Simulation summary

We ran MACE-MPA-0 (machine-learned potential) on CsCl-type PdCu (remark: without LO-TO splitting) and found that its ω_max(Γ) is 197 cm⁻¹.

When WSeO6 in P4/mmm is calculated with PET-OMAD-S (machine-learned potential) (remark: without LO-TO splitting), the ω_max(Γ) is 784 cm⁻¹.

When Mg2SSe in P4/mmm (+0.75% uniaxial strain along [110]) is calculated with MACE-MPA-0 (machine-learned potential) (remark: without LO-TO splitting), the ω_max(Γ) is 256 cm⁻¹.

When CuInSe2 (I-42d) is measured, the highest zone-centre phonon is 212 cm⁻¹ (unpolarised far-infrared reflectivity). We ran PET-OMat-S (machine-learned potential) on copper indium selenide (CuInSe2) in P-4m2 (remark: without LO-TO splitting) and found that its ω_max(Γ) is 198 cm⁻¹.

Experimentally, YNbO4 (M fergusonite (monoclinic), C2/c) has a highest zone-centre phonon of 832 cm⁻¹ (Raman-active modes only, Raman spectroscopy). When yttrium orthoniobate (YNbO4) in P-4m2 is calculated with MACE-MPA-0 (machine-learned potential) (remark: without LO-TO splitting), the ω_max(Γ) is 630 cm⁻¹.

When Sb2Se2Te in R-3m (+1% isotropic strain within the (0001) plane) is calculated with PBE+D3(BJ) (remark: without LO-TO splitting), the ω_max(Γ) is 188 cm⁻¹.

We ran DFT-r2SCAN on HfZrN in Cmmm (+2% strain along [010], no Poisson relaxation) (remark: without LO-TO splitting) and found that its ω_max(Γ) is 538 cm⁻¹.

When PtCuOSe in R3m is calculated with PET-OMat-S (machine-learned potential) (remark: without LO-TO splitting), the ω_max(Γ) is 528 cm⁻¹.

We ran DFT-PBEsol on a sheet of GeSe (+1.2% uniaxial strain along a shortest lattice vector) (remark: without LO-TO splitting) and found that its ω_max(Γ) is 240 cm⁻¹.

When c-titanium disulphide is calculated with PET-OMAD-S (machine-learned potential) (remark: without LO-TO splitting), the ω_max(Γ) is 367 cm⁻¹.

When CdZn3S4 in P3m1 (+1.5% isotropic strain within the (10-10) plane) is calculated with DFT-PBE (remark: without LO-TO splitting), the ω_max(Γ) is 316 cm⁻¹.

We ran PET-OMat-S (machine-learned potential) on GaAlBi2 in P3m1 (remark: without LO-TO splitting) and found that its ω_max(Γ) is 263 cm⁻¹.

When InBP2 in P-4m2 (under biaxial strain of +3% in the (001) plane, other dimensions fixed) is calculated with PBE+D4 (remark: without LO-TO splitting), the ω_max(Γ) is 608 cm⁻¹.

In experiments on SrLaGaO4 (alloy, I4/mmm), the highest zone-centre phonon is 663.2 cm⁻¹ (300 K, infrared reflectance fit). When strontium lanthanum gallate (SrLaGaO4) in I4mm is calculated with DFT-PBEsol (remark: without LO-TO splitting), the ω_max(Γ) is 649 cm⁻¹.

We ran DFT-PBEsol on TiPtSi in Pnma (-4.5% isotropic strain within the (001) plane) (remark: without LO-TO splitting) and found that its ω_max(Γ) is 475 cm⁻¹.

When zinc-blende gallium bismide (under biaxial strain of -3% in the (110) plane, other dimensions fixed) is calculated with PET-MAD-S 1.6 (machine-learned potential) (remark: without LO-TO splitting), the ω_max(Γ) is 205 cm⁻¹.

When WMoS2Se2 in P-6m2 (-1.5% isotropic strain within the (0001) plane) is calculated with PET-OMAD-S+D3(BJ) (machine-learned potential) (remark: without LO-TO splitting), the ω_max(Γ) is 463 cm⁻¹.

We ran MACE-MPA-0 (machine-learned potential) on Zn2SSe in P-4m2 (remark: without LO-TO splitting) and found that its ω_max(Γ) is 264 cm⁻¹.

We ran DFT-PBEsol on LuGaPAs in Pmm2 (+0.8% isotropic strain within the (010) plane) (remark: without LO-TO splitting) and found that its ω_max(Γ) is 310 cm⁻¹.

When PbSi4C5 in R3m is calculated with GFN1-xTB (tight binding) (remark: without LO-TO splitting), the ω_max(Γ) is 876 cm⁻¹.

When B2NP in P3m1 is calculated with DFT-PBEsol (remark: without LO-TO splitting), the ω_max(Γ) is 964 cm⁻¹.

When NaLiC2 in C2/c is calculated with PET-OMat-S (machine-learned potential) (remark: without LO-TO splitting), the ω_max(Γ) is 1873 cm⁻¹.

When K2NaGaAs2 in Ibam is calculated with DFT-PBEsol (remark: without LO-TO splitting), the ω_max(Γ) is 225 cm⁻¹.

When BiCuSeO in P4/nmm is calculated with DFT (LDA) (remark: without LO-TO splitting), the ω_max(Γ) is 431 cm⁻¹.